[DFT (r2SCAN)] monoclinic C3Nb2Y2 [C2/m, #12]: volume per atom = 16 Å^3/atom
[r2SCAN+rVV10] monoclinic BF4Hg2 [Cm, #8]: volume per atom = 18 Å^3/atom
[DFT (r2SCAN)] tetragonal Ge2Rh2Tb [I4/mmm, #139]: volume per atom = 17 Å^3/atom [measured: volume 17.43 Å³/atom (diffraction)]
[DFT (r2SCAN)] orthorhombic CoNi2 [Pnma, #62]: volume per atom = 11 Å^3/atom
[r2SCAN+U] monoclinic Bi2CaNiO6 [P2_1/c, #14]: volume per atom = 13 Å^3/atom
[DFT (r2SCAN)] tetragonal CoCuPt [P4/nmm, #129]: volume per atom = 13 Å^3/atom
[r2SCAN+rVV10] tetragonal Br2Cs2I2Pb [I4/mmm, #139]: volume per atom = 47 Å^3/atom
[DFT (r2SCAN)] BaCuSi [P213]: volume per atom = 24 Å^3/atom